r2SCAN meta-GGA predicts that In4Al2SbAs5 (P3m1) has a bulk modulus of 59 GPa.

AM05 predicts that RbMgLiTe2 (I-4m2) has a bulk modulus of 17 GPa.

r2SCAN meta-GGA predicts that Ga4P3Bi (I-42m, No. 121) has a bulk modulus of 72 GPa.

r2SCAN meta-GGA gives Nb6FePd (Pm-3, No. 200) a bulk modulus of 203 GPa.

DFT (PBEsol) predicts that tantalum monosulfide (P63/mmc, No. 194) has a bulk modulus of 218 GPa.

DFT (PBEsol) gives KIrS2 (P-3m1, No. 164) a bulk modulus of 78 GPa.

SevenNet-0 (machine-learned potential) gives NbSTe (F-43m, No. 216) (remark: doubtful: the cell is unstable against strain in DFT) a bulk modulus of 36 GPa.

DFT (PBEsol) gives KLuTe2 (R-3m, No. 166) (at the lattice parameters of KGdTe2) a bulk modulus of 25 GPa.

PET-MAD-S 1.6 (machine-learned potential) predicts that NbRu4Al3 (I41/amd, No. 141) has a bulk modulus of 204 GPa.

r2SCAN meta-GGA predicts that Ni2CuAl3 (P3m1, No. 156) has a bulk modulus of 138 GPa.

SevenNet-0 (machine-learned potential) predicts that TiGaF6 (R-3, No. 148) has a bulk modulus of 18 GPa.

HSE06 hybrid DFT predicts that TiGeO4 (I-4) has a bulk modulus of 13 GPa.

PET-OMat-S (machine-learned potential) predicts that Ti2PdNiSi4 (Pm, No. 6) has a bulk modulus of 151 GPa.

GFN1-xTB (tight binding) predicts that Al2PAs (Pmn21) has a bulk modulus of 69 GPa.

MACE-MPA-0 (machine-learned potential) gives Ti2Ta5 (R-3m, No. 166) a bulk modulus of 155 GPa.

r2SCAN meta-GGA gives BaAu3Ni2 (P6/mmm, No. 191) a bulk modulus of 108 GPa.

DFT-LDA predicts that Mn3PtN (P-4m2) has a bulk modulus of 183 GPa.

DFT (PBEsol) predicts that lead(II) oxide (Fm-3m, No. 225) has a bulk modulus of 96 GPa. Experiment gives PbO (phase not stated) a bulk modulus of 23.1 GPa.

MACE-MPA-0 (machine-learned potential) gives LaScAl2O6 (P-3m1, No. 164) a bulk modulus of 154 GPa.

r²SCAN+D3(BJ) gives ruthenium diselenide (P-3m1, No. 164) a bulk modulus of 65 GPa.

DFT (PBEsol) gives ordered Mo0.5W0.5C (P-6m2, No. 187) (at the lattice parameters of NbMoC2) a bulk modulus of 319 GPa. In experiments on Mo0.5W0.5C (alloy, P-6m2), the bulk modulus is 399.9 GPa (in situ high-pressure XRD).

MACE-MPA-0 (machine-learned potential) predicts that Ba2AgAl (R3m) has a bulk modulus of 14 GPa.

MACE-MPA-0 (machine-learned potential) predicts that MoAsF6 (R-3, No. 148) has a bulk modulus of 29 GPa.

PET-MAD-S 1.6 (machine-learned potential) predicts that Cs2SrZn2S4 (C2/m, No. 12) has a bulk modulus of 27 GPa.

PET-OMat-S (machine-learned potential) predicts that Au6Sn5 (C2/c, No. 15) has a bulk modulus of 71 GPa.

PET-OMat-S (machine-learned potential) predicts that VCuZn2 (P4/mmm) (remark: not the ground state) has a bulk modulus of 114 GPa.

DFT (PBEsol) gives Ta3Zn (Pm-3n, No. 223) a bulk modulus of 193 GPa.

PET-OMat-S (machine-learned potential) predicts that SrFeSn2Ge (I4mm, No. 107) has a bulk modulus of 58 GPa.

MACE-MPA-0 (machine-learned potential) predicts that KNaSe (P4/nmm, No. 129) has a bulk modulus of 20 GPa.

DFT (PBEsol) predicts that Cd6Ni (R-3, No. 148) has a bulk modulus of 80 GPa.

MACE-MPA-0 (machine-learned potential) gives AgFeRh4Al2 (P4/mmm, No. 123) a bulk modulus of 186 GPa.

SevenNet-0 (machine-learned potential) predicts that Mg2TaSe3 (P-3m1) has a bulk modulus of 105 GPa.